First-principles data

Q: What does HSE06 give for Pb2TeSe6 [C2/m]?
A: The calculated bandgap is 0.0 eV.

Task: estimate the WC result for La3Zn4Sn2 [C2/m] (remark: doubtful: it includes the strain energy of another functional's geometry).
Answer: formation enthalpy -0.5 eV atom⁻¹

Task: estimate the PET-OMAD-S (machine-learned potential) result for Ba2CaAu [Pmmn] (-0.8% biaxial strain in the (100) plane).
Answer: mean atomic volume 42 A^3/atom

Q: What does WC give for Ag2MgSiO4 [I-4]?
A: The mean atomic volume is 13 A^3/atom.

Task: estimate the PBEsol+DMFT result for Ir12Co2Ni [I4/m] (+1.6% biaxial strain in the (001) plane).
Answer: calculated bandgap 0.0 eV

Q: What does HSE06 give for BeO [Fm-3m]?
A: The calculated smallest valence-to-conduction band gap at the same k-point is 10.79 eV and the direction-averaged hole mass mh (harmonic mean) is 0.907 m_0.
Experiment gives BeO (P63mc) a band gap of 10.5 eV.

Task: estimate the DSH result for BaSrSbI [R3m].
Answer: calculated smallest valence-to-conduction band gap at the same k-point 2.319 eV

Q: What does r²SCAN give for monoclinic Ba2BiTaO6 (+1.5% biaxial strain in the (010) plane)?
A: The calculated smallest valence-to-conduction band gap at the same k-point is 2.852 eV.
When Ba2BiTaO6 (R-3) is measured, the band gap is 3.2 eV (film, 40 nm, optical absorption).

Q: What does rMS-RPBEl give for ZrTiV3Ir [R3m]?
A: The calculated bandgap is 0.0 eV.

Task: estimate the HSE06 result for Sr2HfSe4 [P21/m].
Answer: mean first-shell distance ⟨R⟩ for the Sr site 3.303 Å

Q: What does PBEsol give for BaCu2O2 [I41/amd] (+1% biaxial strain in the (001) plane)?
A: The mean atomic volume is 16 A^3/atom.
As measured, unstrained BaCu2O2 (I41/amd) has a volume of 16.48 Å³/atom (diffraction).

Task: estimate the HSE06 result for YAu3O6 [C2/m].
Answer: calculated smallest valence-to-conduction band gap at the same k-point 2.634 eV

Q: What does r2SCAN+D3(BJ) give for titanium disulphide [C2/m]?
A: The cell length a is 14.60 Å, the cell parameter along the b axis is 4.763 Å, the c-axis lattice parameter is 7.810 Å, the ρ_calc is 2.858 g/cc, the avg. NN distance rNN is 2.314 Å and the angle β between the conventional lattice vectors a and c is 106.5 degrees.
Measurements on TiS2 (C6, P-3m1) find a density of 3.27 g/cm³.

Task: estimate the HSE06+D3 result for C13H10N4O5 [C2] (+1.5% biaxial strain in the (010) plane).
Answer: cell length a 21.10 Å, cell parameter along the b axis 4.633 Å, c-axis lattice parameter 6.823 Å, ρ_calc 1.564 g/cc, avg. NN distance rNN 1.148 Å and minimum distance from C to its nearest neighbors 1.079 Å
When C13H10N4O5 (C2) is measured, a = 20.95, b = 4.712, c = 6.715 Å (single crystal, single-crystal X-ray diffraction, on the paper's own axes).

Q: What does PBEsol give for ZrRuFeAl [F-43m]?
A: The B0 is 186 GPa.

Task: estimate the PBEsol result for Rb2MgPo2 [Ibam].
Answer: electron effective mass m* 0.17 m_0

Q: What does LDA give for Ti2SiMoC4 [P3m1] (remark: doubtful: it includes the strain energy of another functional's geometry)?
A: The formation enthalpy is 0.0 eV atom⁻¹.

Task: estimate the r²SCAN result for BaIrGeO6 [P312] (+2% biaxial strain in the (0001) plane, other dimensions held).
Answer: magnetization M 0.3 μB per atom

Q: What does PBEsol give for rock-salt potassium bromide [Fm-3m] (-1.5% uniaxial strain along [111])?
A: The mean atomic volume is 35 A^3/atom.
As measured, unstrained KBr (Fm-3m) has a volume of 35.69 Å³/atom (diffraction).

Q: What does HSE06+D3 give for SnGeSSe3 [P21/m] (+1.5% biaxial strain in the (100) plane)?
A: The d_max from Ge to its first coordination shell is 2.580 Å and the perpendicular strain ε⊥ along the (100) normal is -1.094 %.

Q: What does r2SCAN+D3(BJ) give for W4Te7S [Pm] (-1.5% biaxial strain in the (001) plane)?
A: The mean atomic volume is 25 A^3/atom.

Q: What does PBEsol give for Pb2Mg6Se4Te3S [Fmm2]?
A: The direction-averaged hole mass mh (harmonic mean) is 1.909 m_0.

Q: What does PBEsol+D3 give for carbon dioxide phase III?
A: The electron effective mass m* is 1.61 m_0.

Task: estimate the PBEsol result for pyrochlore calcium pyrotantalate (+0.8% uniaxial strain along [111]).
Answer: electron effective mass m* 0.69 m_0

Task: estimate the HSE06 result for AlB2N2P [P3m1].
Answer: calculated bandgap 1.7 eV

Task: estimate the HSE06 result for Hf3Cr2In3 [Immm] (no spin) (remark: doubtful: it includes the strain energy of another functional's geometry).
Answer: energy relative to the FM-initialized state 1257 meV per Cr atom

Task: estimate the PBEsol result for Fe3Pt2PdNi6 [Pmm2] (at 2.5 GPa).
Answer: cell length a 3.601 Å, cell parameter along the b axis 3.636 Å, c-axis lattice parameter 10.78 Å, ρ_calc 11.95 g/cc, avg. NN distance rNN 2.507 Å and minimum distance from Pt to its nearest neighbors 2.543 Å

Task: estimate the PBEsol result for Nb3B4 [Immm] (+3.6% uniaxial strain along [100]).
Answer: mean atomic volume 10 A^3/atom
In experiments on unstrained Nb3B4 (Immm), the volume is 10.97 Å³/atom (diffraction).

Task: estimate the HSE06 result for BaMg2P2O8 [P-3] (-3% biaxial strain in the (0001) plane, other dimensions held).
Answer: electron effective mass m* 0.53 m_0

Task: estimate the r²SCAN result for La3Te4 [I-43d] (-1% uniaxial strain along [110]).
Answer: ρ_calc 6.742 g/cc, avg. NN distance rNN 3.266 Å, minimum distance from Te to its nearest neighbors 3.262 Å, d_max from Te to its first coordination shell 3.702 Å and ⟨ε⊥⟩ 0.303 %

Task: estimate the PBEsol result for Fe7Ni2 [P-3m1] (+2.4% biaxial strain in the (0001) plane).
Answer: cell length a 4.076 Å, c-axis lattice parameter 7.182 Å, ρ_calc 8.167 g/cc, avg. NN distance rNN 2.388 Å, minimum distance from Ni to its nearest neighbors 2.391 Å and d_max from Ni to its first coordination shell 2.488 Å

Q: What does PBEsol give for ZrMn4In [F-43m] (spins tetrahedral)?
A: The mean atomic volume is 14 A^3/atom.